At the HSE06 level, rhombohedral CaMgSc<sub>2</sub>Zn<sub>4</sub> in R-3m shows a calculated energy band gap of 0.0 eV.
According to MS-B86bl, monoclinic Sc<sub>2</sub>TaC<sub>2</sub> in C2/c has a density of states N(E) averaged over approximately E<sub>F</sub> ± 0.4 eV of 0.388 states/eV per atom.
According to vdW-DF3-opt1, the (10-10) surface plane of trigonal Rh<sub>2</sub>Au<sub>3</sub>Zn<sub>4</sub> in P-3m1 (14.8 Å thick film) has a work function of 4.9 eV.
According to r2SCAN, the (11-20) surface plane of rhombohedral SrPuO<sub>4</sub> in R-3m (3.9 Å thick film) has a magnetic moment of 0.3 Bohr magnetons per atom.
According to PBEsol, a La substitutional on Sr (LaSr) in orthorhombic SrSnSeTe in Pmm2 (1 out of 8) has a calculated largest eigenvalue gap in the neighborhood of the Fermi level of 0.444 eV and a calculated E<sub>gap</sub> (HOMO-LUMO) of 0.000 eV.
At the HSE06 level, Ag substituting for Si in Fe5B2Si in I4/mcm (1 in 4) shows a density of states N(E) averaged over approximately E<sub>F</sub> ± 0.4 eV of 0.262 states/eV per atom, a spin polarisation in the vicinity of the Fermi level of -25.44 %, a net spin magnetic moment per cell of 52.06 Bohr magnetons and a largest on-site spin moment of 2.916 Bohr magnetons.
According to MACE-MPA-0 (machine-learned potential), tetragonal CaY<sub>5</sub>Ru<sub>4</sub> in P4/mmm has a C44 of 26.19 GPa, a Poisson's ratio (Hill) of 0.273, a longitudinal sound speed in the polycrystalline material of 4.271 km/s, a transverse elastic wave velocity in the polycrystal of 2.386 km/s and an elastic Debye temperature θ<sub>D</sub> of 276.4 K.
At the HISS level, the (110) surface plane of monoclinic HgZn<sub>2</sub>S<sub>3</sub> in P2<sub>1</sub> (11.4 Å thick film) shows an IP of 6.9 eV.
At the N12 level, Cu2AlFeS4 in I-4 shows a formation energy of -0.4 eV/atom.
At the r²SCAN+D3(BJ) level, an As substitutional on S (AsS) (site 3 of 3) in trigonal Pt<sub>5</sub>S<sub>3</sub>Se<sub>5</sub>Te<sub>2</sub> in P3m1 (1 out of 9) shows a unit-cell parameter a of 3.740 Å, a unit cell dimension c of 26.09 Å, a mean dopant-site bond length (CN = 3) of 2.498 Å and a ΔV/V (per-atom volumes) of -0.341 %.
At the r2SCAN level, tetragonal ZrFe<sub>4</sub>P<sub>2</sub> in P4<sub>2</sub>/mnm shows a unit-cell parameter a of 7.024 Å and a unit cell dimension c of 3.633 Å.
According to r2SCAN, the (101) surface of TaNb9 in P4/mmm (12.8 Å film) has a surface formation energy of 2.5 J/m².
According to HSE06, the (11-20) surface of InGaAlAs3 in P3m1 (10.3 Å film) has a calculated E<sub>g</sub>^dir of 1.783 eV.
According to PET-MAD-S 1.6 (machine-learned potential), Nb₃MoCN₂(100) in Immm, No. 71 (4.4 Å film) has a surface formation energy of 1.6 J/m².
At the PBEsol level, the (110) surface plane of monoclinic TiPt<sub>2</sub>CuAl<sub>2</sub> in P2/m (11.3 Å thick film) shows a density of states N(E) averaged over approximately E<sub>F</sub> ± 0.2 eV of 0.473 states/eV per atom.
At the r2SCAN level, a neutral Mg-on-Co antisite in Mg2CoH5 in P4/nmm (32-atom cell) (remark: doubtful: the moment doesn't fit the electron count, so bands are partly filled on this k-mesh) shows a net spin magnetic moment per cell of 0.853 Bohr magnetons and a largest on-site spin moment of 0.311 Bohr magnetons.
At the HSE06 level, the neutral Li interstitial (Li<sub>i</sub>) in orthorhombic InAl<sub>3</sub>As<sub>4</sub> in I2<sub>1</sub>2<sub>1</sub>2<sub>1</sub> (32-atom supercell) shows a calculated largest eigenvalue gap in the neighborhood of the Fermi level of 1.982 eV and a calculated E<sub>gap</sub> (HOMO-LUMO) of 0.000 eV.
According to PBEsol, tetragonal TiIr<sub>2</sub>Ga in I4/mmm has a density of states N(E) averaged over approximately E<sub>F</sub> ± 0.4 eV of 0.278 states/eV per atom.
According to PET-OMat-S (machine-learned potential), a neutral Ge-on-Si antisite defect (GeSi) (next to 5 Pt, 2 Si and 1 Ti) in monoclinic TiPt<sub>3</sub>Si<sub>3</sub>Ge in Pm (relative to the pure elements, supercell of 32 atoms) has a ΔE<sub>f</sub> of 0.4 eV.
According to MACE-MPA-0 (machine-learned potential), NiV2Se4 in P-1 has a mean atomic volume of 18 A^3/atom. In experiments on NiV2Se4 (C2/m), the volume is 17.41 Å³/atom (diffraction).
According to r2SCAN, monoclinic TaNb<sub>2</sub>Mo<sub>2</sub>W in C2/m has a mean atomic volume of 17 A^3/atom.
At the HSE06 level, a Sc substitutional on Hf (ScHf) in orthorhombic Hf<sub>2</sub>TaNbGe<sub>2</sub> in Immm (1 out of 10) shows a density of states N(E) averaged over approximately E<sub>F</sub> ± 0.4 eV of 0.396 states/eV per atom.
At the PBEsol level, a (010) surface slab of TiRh<sub>2</sub> (~12 Å thick, outermost Ti replaced by Mn) shows a density of states N(E) averaged over approximately E<sub>F</sub> ± 0.2 eV of 1.146 states/eV per atom, a spin polarisation in the vicinity of the Fermi level of 12.76 % and a largest on-site spin moment of 3.696 Bohr magnetons.
According to LDA, the (001) surface plane of monoclinic Ag<sub>2</sub>CuIn<sub>4</sub> in C2/m (5.4 Å thick film) has a work function of 4.5 eV.
At the r2SCAN level, Fe2CoAuN in P4/mmm shows a calculated energy band gap of 0.0 eV.
At the r2SCAN level, the (110) surface of Sc2Ni6Si in C2/m (8.6 Å film) shows a work function of 3.7 eV.
According to HSE06, a N substitutional on B (NB) (3-fold site) in orthorhombic MgCrFe<sub>2</sub>B<sub>4</sub> in Pmmm (1 out of 16) has a density of states N(E) averaged over approximately E<sub>F</sub> ± 0.4 eV of 0.175 states/eV per atom, a spin polarisation in the vicinity of the Fermi level of -17.17 %, a net spin magnetic moment per cell of 27.04 Bohr magnetons and a largest on-site spin moment of 2.596 Bohr magnetons.
According to HSE06, the (11-20) surface plane of trigonal CsCrVCl<sub>6</sub> in P312 (6.2 Å thick film) has a surface formation energy of 0.2 J/m².
At the HLE16 level, a sheet of HfZrTiS6 in Cm (2 layers) shows an electron affinity (EA) of 7.1 eV.
At the SevenNet-0 (machine-learned potential) level, the (110) surface of Zn2OS in I-42d (7.0 Å film) shows a surface formation energy of 0.5 J/m².
According to AM05, a Mn substitutional on Nb (MnNb) in rhombohedral perovskite potassium metaniobate (1 out of 7) (remark: doubtful) has a net spin magnetic moment per cell of 3.919 Bohr magnetons.
At the r2SCAN level, a neutral Hf vacancy (VHf) in orthorhombic Cs<sub>2</sub>Ag<sub>2</sub>HfSe<sub>4</sub> in C222 (36-atom supercell) shows an average outward movement of the atoms coordinating the defect site of -0.279 Å and a maximum host-atom displacement of 1.107 Å.